Calculated properties

Formula & Symmetry & Functional & Remark & Result & expt. \\
\hline
cubic CoNiSnZr & F-43m & DFT-r2SCAN & - & elastic constant C11 219 GPa; elastic constant C12 117 GPa; elastic constant C44 85.3 GPa & - \\
C15H12ClNO5 & P-1 & r²SCAN+rVV10 & - & Cl quadrupolar coupling constant CQ (absolute value) 73.0 MHz; highest zero-field quadrupole resonance frequency of the Cl nuclei 36.8 MHz & - \\
tetragonal BaPdSc & P4/nmm & DFT-r2SCAN & - & bulk modulus 16 GPa & - \\
tetragonal MgNiRh14 & P4/mmm & DFT-r2SCAN & - & ΔEf 0.0 eV atom⁻¹ & - \\
monoclinic CoSeO3·H2O & P21/c & r²SCAN+U+rVV10 shifted to the HSE06 gap & - & n(0) 1.81; electronic part of the relative permittivity (εel) 3.29; refractive index at a wavelength of 589 nm 1.85; zero-frequency electronic birefringence Δn(0) 0.149; Δn(589 nm) 0.159; constringence 37 & - \\
tetragonal FeRuSi2Y & I-4m2 & DFT-r2SCAN & metallic, and in good metals electrons carry most of the heat & Pugh's ratio B/G 2.02; longitudinal sound velocity vL 6.25 km/s; transverse sound velocity 3.41 km/s; Debye-averaged speed of sound 3.80 km/s; Debye temperature 450 K; minimum phonon thermal conductivity 1.1 W m-1 K-1 & - \\
monoclinic NiPt3W & C2/c & DFT-r2SCAN & - & plasma frequency ωp 3.30 eV; rms band velocity at the Fermi level 2.78 ×10⁵ m/s; bulk resistivity × electron mean free path 14.2 ×10⁻¹⁶ Ω m²; ωp,min 2.68 eV; ωp,max 3.94 eV; resistivity scaling figure of merit ρλ for the best axis 11.0 ×10⁻¹⁶ Ω m² & - \\
hexagonal Bi2Na3SbSr3 & P-62m & r²SCAN + spin-orbit coupling & - & r2SCAN-calculated gap including spin-orbit effects 0.79 eV & - \\
hexagonal Co5Sc & P6/mmm & DFT-r2SCAN & - & magnetic moment at the Sc site -0.41 Bohr magnetons & - \\
CrNi12Sb3 & P4/mmm & DFT-r2SCAN & - & ΔEf -0.1 eV atom⁻¹ & - \\
trigonal AlGa6La2 & P-3m1 & DFT-r2SCAN & - & energy width ΔE of the hyperbolic window 0.00 eV; average interband ε₂ between 800 and 2500 nm 50 & - \\
tetragonal Ga2PtSrZn & I-4m2 & DFT-r2SCAN & - & distance between the nearest platinum and gallium atoms 2.54 Å; distance between the nearest zinc and gallium atoms 2.54 Å; distance between the nearest strontium and gallium atoms 3.36 Å & - \\
orthorhombic BaCoO5Sm2 & Immm & r²SCAN+U & - & mean atomic volume 15 Å^3/atom & volume = 14.54 Å³/atom (diffraction) \\
cubic C4HfNb3 & Pm-3m & DFT-r2SCAN & - & L* value 67; a* value 6; CIELAB b* 2; C*ab 6 & - \\
Y2Pt2Bi & P4/mbm & DFT-r2SCAN & - & product of resistivity and electron mean free path along the least favourable axis 22.8 ×10⁻¹⁶ Ω m² & - \\
rhombohedral Al2As2Sr & R-3m & DFT-HSE06 & - & calculated electronic band gap 0.6 eV & - \\
SrMnSbO6 & P312 & r²SCAN+U & - & plasma frequency ωp 0.61 eV; rms band velocity at the Fermi level 0.64 ×10⁵ m/s; bulk resistivity × electron mean free path 91.2 ×10⁻¹⁶ Ω m²; ωp,min 0.57 eV; ωp,max 0.68 eV; resistivity scaling figure of merit ρλ for the best axis 78.7 ×10⁻¹⁶ Ω m² & - \\
monoclinic Pt8V2W & C2/m & DFT-r2SCAN & - & distance between the nearest vanadium and platinum atoms 2.63 Å; minimum Pt–Pt interatomic distance 2.68 Å; distance between the nearest tungsten and platinum atoms 2.75 Å & - \\
RbCdSnCl5 & C2/c & r²SCAN+rVV10 & - & electric field gradient (EFG) Vzz at tin nuclei -8.76 ×10²¹ V/m²; asymmetry parameter of the electric field gradient at Sn 0.06 & - \\
monoclinic Cl6CoPuRb & C2 & r²SCAN+U+rVV10 & - & E(VB) − E(VB−1) in the spin channel of the valence-band maximum 0.15 eV; energy separation between the spin-up and spin-down valence-band maxima 2.11 eV & - \\
Mo2MnSnN & P4/mmm & DFT-r2SCAN & - & avg. Bader vol. (Mo) 15.3 Å^3; avg. Bader vol. (Mn) 11.0 Å^3; avg. Bader vol. (Sn) 19.7 Å^3; avg. Bader vol. (N) 8.9 Å^3 & - \\
tetragonal Ag3HfSc4 & P4/mmm & DFT-r2SCAN & - & product of resistivity and electron mean free path along the least favourable axis 27.9 ×10⁻¹⁶ Ω m² & - \\
orthorhombic CuRbSTe2Zr & Cmcm & r²SCAN+rVV10 & - & 4p orbital population per Rb atom (occupied states) 6.0; EF-referenced center of mass of the occupied Rb 4p partial DOS -11.80 eV; 3d orbital population per Cu atom (occupied states) 9.7; EF-referenced center of mass of the occupied Cu 3d partial DOS -2.74 eV; 4d orbital population per Zr atom (occupied states) 2.8; EF-referenced center of mass of the occupied Zr 4d partial DOS -3.34 eV & - \\
Li2InAlTe4 & I-4 & r²SCAN+rVV10 & - & Pugh's ratio B/G 2.32; longitudinal sound velocity vL 3.25 km/s; transverse sound velocity 1.70 km/s; Debye-averaged speed of sound 1.90 km/s; Debye temperature 180 K; minimum phonon thermal conductivity 0.37 W m-1 K-1 & - \\
rhombohedral Cu8Sc3Zn & R3m & DFT-r2SCAN & - & interband imaginary permittivity ε″ at 0.5 eV 105; interband imaginary permittivity ε″ at 0.75 eV 66; interband imaginary permittivity ε″ at 1 eV 38; interband imaginary permittivity ε″ at 1.25 eV 26; interband imaginary permittivity ε″ at 1.5 eV 18; interband imaginary permittivity ε″ at 2 eV 19 & - \\
Mn2Ni3Al & P-3m1 & DFT-r2SCAN & - & distance between the nearest nickel and aluminum atoms 2.49 Å; distance between the nearest manganese and nickel atoms 2.50 Å & - \\
tetragonal Ca2Pd3PtSb4 & P-4m2 & DFT-r2SCAN & - & L* value 73; a* value 14; CIELAB b* 13; C*ab 19 & - \\
trigonal F9Hg2NiRb3 & P-3m1 & r²SCAN+U & - & net magnetization 0.0 Bohr magnetons per atom & - \\
Ba2Au4In3Sn & P-4m2 & DFT-r2SCAN & - & L* value 85; a* value -1; CIELAB b* 7; C*ab 7 & - \\
cubic CrF7Li4 & F-43m & r²SCAN+U & - & Nv at 300 K 3e+21 per cm³; E(VB) − E(VB−1) in the spin channel of the valence-band maximum 0.00 eV; energy separation between the spin-up and spin-down valence-band maxima 2.03 eV & - \\
Cu8Ge2Si & Immm & DFT-r2SCAN & - & interband imaginary permittivity ε″ at 0.5 eV 74; interband imaginary permittivity ε″ at 0.75 eV 56; interband imaginary permittivity ε″ at 1 eV 42; interband imaginary permittivity ε″ at 1.25 eV 24; interband imaginary permittivity ε″ at 1.5 eV 14; interband imaginary permittivity ε″ at 2 eV 8.0 & - \\
tetragonal InTi2V2 & I4/mmm & DFT-r2SCAN & - & 3d orbital population per Ti atom (occupied states) 2.9; EF-referenced center of mass of the occupied Ti 3d partial DOS -1.51 eV; 3d orbital population per V atom (occupied states) 3.9; EF-referenced center of mass of the occupied V 3d partial DOS -1.48 eV; 5s orbital population per In atom (occupied states) 1.2; EF-referenced center of mass of the occupied In 5s partial DOS -6.20 eV & - \\